Within r2SCAN, the (211) Al6AgLi surface (Fm-3m) is found to have a surface energy of 0.89 J/m2.
TaHf4ScSi4 (P4/mnc) was studied in r2SCAN, where its net magnetic moment equals 0.00 μB/atom.
C6Cl6 (P21/c) was studied in r2SCAN+rVV10, where its bulk modulus equals 13 GPa. In the lab, C6Cl6 (P21/c) shows a bulk modulus of 8.4 GPa (experimental value quoted from Vaidya and Kennedy 1971).
the (0001) CaSb2Te4 surface (R-3m) was studied in r2SCAN+rVV10, where its surface energy equals 0.15 J/m2.
Er3O4I (P4/mmm) was studied in r2SCAN, where its density equals 8.30 g/cm³ and its energy above competing phases equals 140 meV/atom.
Within r2SCAN, Pt2Ca5 (C2/c) (element: Pt) is found to have a surface energy of the lowest termination of the easiest face of 0.53 J/m², a work function of the lowest termination of the easiest face of 2.71 eV and a share of Pt in the easiest face as seen from above of 23 %.
ZnGaSnAs3 (Imm2) was studied in QSGW with the vertex, where its band gap by QSGW with the vertex equals 0.59 eV and its least direct gap by QSGW with the vertex equals 0.59 eV.
Ta19Nb4Pb2 (P4/mmm) was studied in r2SCAN, with faces that a learned potential relaxed and DFT didn't, where its formation energy of a 5 nm particle, from slabs that a learned potential relaxed and DFT didn't equals 0.267 eV per atom.
Within r2SCAN+rVV10, GaZn3Ni5As (Cm) is found to have a density of 8.96 g/cm³, an energy above competing phases of 53 meV/atom, a cohesive energy of 3.81 eV/atom and a states at Fermi level of 0.47 per eV per atom.
LaNiO3 (R-3) was studied in HSE06, where its formation energy equals -2.37 eV/atom.
2H-tungsten telluride was studied in HSE06, where its calculated band gap equals 1.25 eV. Experimentally, WTe2 (1T' monolayer, Pmn21) has a band gap of 0.06 eV (monolayer, film, ARPES).
Within r2SCAN+rVV10, the (0001) Hf6C5As2 surface (P-3m1) is found to have a work function of 5.79 eV.
ordered Ga0.5Al1.5O3 (R3) was studied in HSE06, where its calculated band gap equals 6.84 eV. Measurements on Ga0.5Al1.5O3 (alloy, R-3c) find a band gap of 7.88 eV (film, XPS energy-loss onset).
ordered InSb0.5As0.5 (P212121) was studied in r2SCAN+rVV10, where its volume equals 32.9 Å³/atom.
AlCuBPN4 (I-4) was studied in r2SCAN, where its bulk modulus equals 269 GPa.
Within r2SCAN, Th2CuAu3 (P6/mmm) is found to have a shear modulus of 34 GPa and a Young's modulus of 92 GPa.
Within HSE06, Mo3Ca2O8 (P63mc) is found to have a net magnetic moment of 0.00 μB/atom.
Ta3S (P4/nmm) was studied in r2SCAN+rVV10, where its density equals 13.85 g/cm³, its energy above competing phases equals 32 meV/atom, its cohesive energy equals 7.56 eV/atom and its states at Fermi level equals 0.56 per eV per atom.
SrK2TeI2 (Ibam) was studied in r2SCAN, where its formation energy equals -1.78 eV/atom.
Within r2SCAN, CuScSb (P3m1) is found to have a calculated band gap of 0.00 eV.
Y4Bi3As (P4/nmm) was studied in r2SCAN, where its volume equals 29.9 Å³/atom.
the (0001) Th2CsAsP2 surface (P-3m1) (another cut) was studied in r2SCAN+rVV10 (remark: may be polar), where its surface energy equals 0.95 J/m2.
Bi35In35CdO (Pm) (no spin) was studied in r2SCAN+rVV10, where its formation energy equals -0.04 eV/atom.
Within r2SCAN, interstitial O in Nb5Re2Os (I4/mmm) is found to have a binding energy of one added O atom of 1.47 eV, a volume that one added O atom takes up of 8.3 Å³ and a change of the cell's net moment with one O atom added of 0.00 μB.
The (101) surface of ZrW2N4 (Pbcn) was studied in r2SCAN, where its surface energy equals 2.52 J/m2.
Within an estimate of Ce³⁺'s light (PBEsol ΔSCF and a learned potential's force constants), GdSiO3 (P21/c) is found to have an estimated Stokes shift of Ce³⁺ of 0.27 eV and an estimated width of each of Ce³⁺'s two emission bands at 300 K of 225 meV.
The (001) surface of PtBi2 (I4/mmm) was studied in r2SCAN+rVV10, where its surface energy equals 0.35 J/m2.
Within r2SCAN+U, VNi16Si7O32 (P-43m) (remark: the magnetic order is undecided) is found to have a largest atomic moment of 1.70 μB, a magnetisation of 0.02 T and a lead of parallel spins over the best other order of -10.4 meV per magnetic atom.
Within HSE06, TaHfRhMg2O8 (C2) is found to have a formation energy of -2.63 eV/atom.
The (201) surface of NaBi3O8 (C2/m) was studied in r2SCAN+rVV10, where its surface energy equals 0.78 J/m2.
Within r2SCAN+rVV10, the (010) PdRb2Te2 surface (Immm) is found to have a surface energy of 0.47 J/m2.
Sn6PbGeTe8 (Fm-3m) was studied in r2SCAN+rVV10, where its volume equals 31.3 Å³/atom.